Computed values

GGA-PBE gives TaNb3N4 (Pmm2) (-1.5% uniaxial strain along [010]) (remark: doubtful) a directionally averaged hole effective mass (harmonic mean) of 0.843 m0.

r²SCAN gives zircon-type ScPO₄ (-0.75% uniaxial strain along [110]) a calculated band gap Eg of 5.31 eV. Experimentally, unstrained ScPO4 (I41/amd) has an optical gap of 7.0 eV (single crystal, excitonic).

PET-OMat-S (machine-learned potential) gives Ge5Si3 (P3m1) (+2.4% biaxial strain in the (0001) plane, other dimensions held) a ΔE vs. the undeformed cell of 13.41 meV atom⁻¹ and an average in-plane normal stress (+ tensile, − compressive) of 3.743 GPa.

GGA-PBEsol predicts that CuIn₃ intermetallic (P6₃/mmc, No. 194) has a calculated band gap Eg of 0.00 eV.

MS2 predicts that ZnHgSeTe (R3m, No. 160) (-4.5% biaxial strain in the (10-10) plane) has a calculated band gap Eg of 0.00 eV.

SevenNet-l3i5 (machine-learned potential) predicts that InLiO (indium lithium oxide) (P4/mmm, No. 123) has a bulk modulus B of 85 GPa.

GGA-PBEsol gives Ca₂TiTaO₆ (calcium titanium tantalum oxide) (P4/mmm, No. 123) (at 12 GPa) a volume per atom of 11.5 Å3/atom.

GGA-PBE predicts that Al2SnWO8 (Cm) (+1.12% shear strain between [100] and [010]) has a ΔE vs. the undeformed cell of 0.270 meV atom⁻¹ and a τ of 0.632 GPa.

GGA-PBEsol predicts that Rb₂MgZnF₆ (rubidium magnesium zinc fluoride) (P4/mmm, No. 123) (+1.5% biaxial strain in the (001) plane, other dimensions held) has a ΔE vs. the undeformed cell of 2.670 meV atom⁻¹ and an average in-plane normal stress (+ tensile, − compressive) of 2.434 GPa.

HSE06@PBE predicts that Ba₂PbSnCl₈ (barium lead tin chloride) (P4mm, No. 99) has a calculated band gap Eg of 4.01 eV.

HSE predicts that a 2D slab of Sb₂Se₂Te (remark: doubtful) has a valence band maximum below the vacuum level of 5.37 eV.

r²SCAN predicts that Ba₂SnPbO₆ (barium tin lead oxide) (P4/mmm, No. 123) has a calculated density of 7.740 g/cm3, an average nearest-neighbour interatomic distance of 2.252 angstrom, an a-axis length of 4.210 angstrom, a cell parameter along the c axis of 8.433 angstrom and a mean distance d_avg of the 4 nearest atoms from the Sn site of 2.070 angstrom.